| crystal | symmetry | system | method | result | observed |
|---|---|---|---|---|---|
| zinc cobalt aluminum oxide (ZnCoAlO4) | Imma, no. 74 | temperature: 300 | HSE06 hybrid DFT | HSE06 lattice thermal conductivity κ_lat in the c direction at room temperature from the phonon Boltzmann equation 41.32 W/m·K | - |
| zinc-blende boron phosphide | F-43m, no. 216 | temperature: 300 | HSE06 hybrid DFT | HSE06 lattice thermal conductivity κ_lat in the c direction at room temperature from the phonon Boltzmann equation 555.09 W/m·K | thermal conductivity 350 W/(m K) (300 K) |
| chalcopyrite copper indium diselenide | - | temperature: 300 | HSE06 hybrid DFT | HSE06 lattice thermal conductivity κ_lat in the c direction at room temperature from the phonon Boltzmann equation 7.21 W/m·K | thermal conductivity 0.09 W/(cm K) (chalcopyrite) |
| TiGeO4 | Cmmm | temperature: 300 | HSE06 hybrid DFT | HSE06 lattice thermal conductivity κ_lat in the c direction at room temperature from the phonon Boltzmann equation 27.17 W/m·K | - |
| CuBe2BS4 | I-42m, no. 121 | temperature: 300 | HSE06 hybrid DFT | HSE06 lattice thermal conductivity κ_lat in the c direction at room temperature from the phonon Boltzmann equation 22.08 W/m·K | - |
| vaterite LuBO3 | C2/c | temperature: 300 | HSE06 hybrid DFT | HSE06 lattice thermal conductivity κ_lat in the c direction at room temperature from the phonon Boltzmann equation 4.96 W/m·K | - |
| orthorhombic zinc germanium nitride | - | temperature: 300 | HSE06 hybrid DFT | HSE06 lattice thermal conductivity κ_lat in the c direction at room temperature from the phonon Boltzmann equation 68.21 W/m·K | - |
| RuAl3 intermetallic | P42/mnm, no. 136 | temperature: 300 | HSE06 hybrid DFT | HSE06 lattice thermal conductivity κ_lat in the c direction at room temperature from the phonon Boltzmann equation 7.51 W/m·K; HSE06 isotope effect P = κ_pure/κ_nat − 1 on the lattice thermal conductivity at room temperature 1.2 % | - |
| BaSrScGaO5 | C2, no. 5 | temperature: 300 | HSE06 hybrid DFT | HSE06 lattice thermal conductivity κ_lat in the c direction at room temperature from the phonon Boltzmann equation 2.32 W/m·K | - |
| lithium barium tungsten oxide (Li2BaW2O8) | C2/c, no. 15 | temperature: 300 | HSE06 hybrid DFT | HSE06 lattice thermal conductivity κ_lat in the c direction at room temperature from the phonon Boltzmann equation 2.00 W/m·K | - |
| ZnAl4As4S | R3m, no. 160 | temperature: 300 | HSE06 hybrid DFT | HSE06 lattice thermal conductivity κ_lat in the c direction at room temperature from the phonon Boltzmann equation 17.86 W/m·K | - |
| CuBS2 | I-42d | temperature: 300 | HSE06 hybrid DFT | HSE06 lattice thermal conductivity κ_lat in the c direction at room temperature from the phonon Boltzmann equation 11.96 W/m·K | - |
| AlSi3C3N | P3m1, no. 156 | temperature: 300 | HSE06 hybrid DFT | HSE06 lattice thermal conductivity κ_lat in the c direction at room temperature from the phonon Boltzmann equation 232.69 W/m·K | - |
| CoAl(BO3)2 | R-3, no. 148 | temperature: 300 | HSE06 hybrid DFT | HSE06 lattice thermal conductivity κ_lat in the c direction at room temperature from the phonon Boltzmann equation 39.67 W/m·K | - |
| LiGaAl2SnAs4 | R3m, no. 160 | temperature: 300 | HSE06 hybrid DFT | HSE06 lattice thermal conductivity κ_lat in the c direction at room temperature from the phonon Boltzmann equation 2.79 W/m·K | - |
| K2MgV2O7 | P-421m | temperature: 300 | HSE06 hybrid DFT | HSE06 lattice thermal conductivity κ_lat in the c direction at room temperature from the phonon Boltzmann equation 0.58 W/m·K | - |